Computed values

NdCuOTe (space group P4/nmm) by HSE06 (remark: 4f levels left out) -> computed minimum direct band gap 2.62 eV, computed Eg (with SOC) 2.00 eV; vs measured: band gap = 2.26 eV (293 K, optical absorption edge)
Ca₅Y₃Mn₃Ti₅O₂₄ (space group P1) by r²SCAN+U -> computed minimum direct band gap 0.76 eV
RbP₃O₈ (space group Pc) by HSE06 -> computed minimum direct band gap 6.92 eV, computed Eg (with SOC) 6.91 eV
MgSiSbP (space group I212121) by r²SCANh -> computed minimum direct band gap 1.50 eV, mass per unit volume 3.42 g/cm³, energy above the lowest-energy combination of other phases 113 meV per atom
Ba₄As₄Se₁₁ (space group Pnnm) by HSE06 -> computed minimum direct band gap 1.57 eV, computed Eg (with SOC) 1.52 eV
Ag₂GeTeS₂ (space group Cc) by HSE06 -> computed minimum direct band gap 1.56 eV, computed Eg (with SOC) 1.37 eV
Sr₂Ir₃O₈ (space group R-3m) by HSE06 -> computed minimum direct band gap 1.27 eV, mass per unit volume 8.01 g/cm³, energy above the lowest-energy combination of other phases 11 meV per atom
Ca₃SnF₂ (space group Cmcm) by HSE06 -> computed minimum direct band gap 1.45 eV, computed Eg (with SOC) 1.37 eV, mass per unit volume 3.32 g/cm³, energy above the lowest-energy combination of other phases 19 meV per atom
AlVO3 (space group R3c) by HSE06 -> computed minimum direct band gap 2.95 eV, mass per unit volume 4.51 g/cm³, energy above the lowest-energy combination of other phases 40 meV per atom
K₄SiSe₄ (space group P4₂/nmc) by HSE06 -> computed minimum direct band gap 3.25 eV, computed Eg (with SOC) 3.20 eV
Sr2P2S6 (space group P21/c) by HSE06 -> computed minimum direct band gap 4.29 eV, computed Eg (with SOC) 4.28 eV
LiSmS₂ (space group R-3m) by HSE06 (remark: 4f levels left out) -> computed minimum direct band gap 3.66 eV, computed Eg (with SOC) 2.67 eV
BeHgSi₂P₄ (space group I-4) by HSE06 -> computed minimum direct band gap 2.14 eV, computed Eg (with SOC) 1.85 eV
Pb₃Bi₂S₆ (space group C2/m) by HSE06 -> computed minimum direct band gap 1.01 eV
PbSb2O6-type SrSb₂O₆ (space group P-31m) by HSE06 -> computed minimum direct band gap 5.13 eV, computed Eg (with SOC) 4.90 eV, mass per unit volume 5.43 g/cm³, energy above the lowest-energy combination of other phases -127 meV per atom; vs measured: band gap = 5.0 eV (powder, optical)
LuTa₃O₉ (space group P2₁/m) by HSE06 -> computed minimum direct band gap 5.11 eV, computed Eg (with SOC) 4.93 eV